LuWAs3 [R-3c], at 8 GPa
functional: PET-OMAD-S (machine-learned potential)
average volume per atom: 19.0 Å³ per atom

Co2NiSi6 [I4/mmm]
functional: optB88-vdW
DOS within ~0.2 eV of EF: 0.256 states/eV per atom

hexagonal YCl3 [P63/m, No. 176], uniaxial [0001] strain of -1.6%
functional: HSE06@PBE
calculated minimum direct band gap: 5.355 eV

In8TeSSe6 [R3m], -3% biaxial strain in the (0001) plane
functional: PBE+D3(BJ)
average volume per atom: 28.6 Å³ per atom

Cr3Si-type V3Pt, +1.5% biaxial strain parallel to (110)
functional: MEAM (force field)
E(ε) − E(0): 4.558 meV/atom
average of the two in-plane principal stresses (tension taken as positive): 3.497 GPa

orthorhombic Ni2GeSi [Pmc21, No. 26]
functional: r²SCAN
DOS within ~0.2 eV of EF: 0.256 states/eV per atom

TiS2 [P-3m1], -3% biaxial strain in the (0001) plane
functional: PBE+D3(BJ)
out-of-plane strain ε⊥ for the (0001) orientation: 1.257 %

hexagonal MgZnO2 [P-6m2, No. 187], uniaxial [0001] strain of +0.8%
functional: GW (G0W0@PBEsol)
calculated minimum direct band gap: 3.777 eV
experiment: MgZnO2 (alloy, P63mc): band gap = 4.5 eV (film)

tetragonal CoNiZnSn [P4mm, No. 99], +1.2% biaxial strain parallel to (001)
functional: SCAN
DOS within ~0.2 eV of EF: 0.470 states/eV per atom
spin polarization ratio near the Fermi energy: -19.93 %
largest on-site spin moment: 1.330 μ_B

Zr3MoN4 [Cmmm], on the lattice of Ti3MoN4
functional: DFT-LDA
DOS within ~0.2 eV of EF: 0.275 states/eV per atom

tetragonal CaPdCdGa2 [P4/nmm, No. 129]
functional: MACE-MPA-0 (machine-learned potential)
bulk modulus: 52 GPa

monoclinic HgZn5Te6 [Cm, No. 8], (100) in-plane biaxial strain of -3%, no out-of-plane cell relaxation
functional: r²SCAN
calculated minimum direct band gap: 1.470 eV

rhombohedral Cs2LiScCl6 [R-3m, No. 166]
functional: HSE
calculated Eg: 5.51 eV

rhombohedral ScGaN2 [R-3m, No. 166], in the ScInN2 lattice
functional: GGA-PBE
calculated minimum direct band gap: 1.531 eV

tetragonal Zn2Cr2SiO7 [P-421m, No. 113]
functional: PBE+U
net spin moment: 0.00 μB/atom

AlBNP [P-6m2], +1% biaxial strain in the (0001) plane
functional: HSE06@PBE
calculated minimum direct band gap: 0.812 eV

Cd5S3Se2 [R3m], -1% biaxial strain in the (0001) plane
functional: PET-OMAD-S+D3(BJ) (machine-learned potential)
average volume per atom: 25.0 Å³ per atom

InGa4ScN6 [Cm]
functional: revPBE
calculated minimum direct band gap: 1.788 eV

cubic MnRh [Pm-3m, No. 221]
functional: r²SCAN
calculated Eg: 0.00 eV

orthorhombic LaTaO4 [Cmmm, No. 65]
functional: WC
electron effective mass m*: 0.76 m_e

hexagonal HfWN2 [P-6m2, No. 187], P = 4 GPa
functional: r²SCAN
lattice parameter along the a axis: 2.930 Å
c-axis length: 5.758 Å
mass density: 15.14 g/cm^3
nearest-neighbor distance averaged over all atoms: 2.176 Å
minimum distance from N to its nearest neighbors: 2.127 Å
longest N–neighbour distance in the first coordination sphere: 2.578 Å

MgZnAl4O8 [F-43m], +2.25% biaxial strain in the (001) plane
functional: rigid-ion Morse (force field)
E(ε) − E(0): 5.935 meV/atom
average of the two in-plane principal stresses (tension taken as positive): 4.398 GPa

Sc4TiN4P [Cm], -3% biaxial strain in the (100) plane
functional: DFT-LDA
DOS within ~0.2 eV of EF: 0.209 states/eV per atom

monoclinic W3Mo2 [C2/m, No. 12], +0.8% biaxial strain parallel to (001)
functional: LAK
calculated Eg: 0.00 eV